orthorhombic copper aluminium disulphide (Pmc2₁) by HSE06 -> calculated minimum direct band gap 2.97 eV [measured: CuAlS2 (I-42d): band gap 3.5 eV (optical absorption and thermoreflectance)]
cubic AlInP₂ (F4̄3m) by r2SCAN+rVV10 -> volume 22.9 Å³/atom
monoclinic La₂O₆TiV (P2₁/c) by r2SCAN+U -> K0 165 GPa
triclinic Mo₁₄O₇₆TeV₁₄ (P1) by r2SCAN+rVV10 (remark: the magnetic order is undecided) -> largest atomic magnetic moment 0.65 Bohr magnetons, μ0M 0.05 T
La12Mo11ReON35 (P1) by HSEsol -> volume 15.8 Å³/atom
Er3NiPd (R3) by r2SCAN (remark: 4f moments left out) -> net magnetization 0.00 μ_B/atom
Ta8WN9 (R3m) by r2SCAN -> modulus of rigidity (G) 259 GPa, E 630 GPa
monoclinic Ga₃LiNi₈O₁₆ (C2) by r2SCAN -> modulus of rigidity (G) 65 GPa, E 176 GPa
Sr16PdSn7O32 (P2/m), (101) surface by r2SCAN -> E_surf 1.05 J/m2
cubic Mn₇O₈ (210) (Fm3̄m) by r2SCAN -> E_surf 1.03 J/m2
NiRh2 (P63/mmc) by r2SCAN -> net magnetization 0.86 μ_B/atom
orthorhombic Cu₂PaRbS₄ (Cmcm) by r2SCAN -> K0 32 GPa
open-framework elemental silicon (Si24) by r2SCAN -> enthalpy of formation 0.11 eV atom⁻¹
tetragonal As₄CrFe₃ (001) (P4̄2m) by r2SCAN -> E_surf 0.07 J/m2
SrSn2TeSe2 (P-3m1) by r2SCAN+rVV10 -> crystallographic density Dx 5.63 g cm⁻³, cohesive energy per atom 3.79 eV atom⁻¹
tetragonal F₂LaMgN (P4/mmm) by r2SCAN -> net magnetization 0.00 μ_B/atom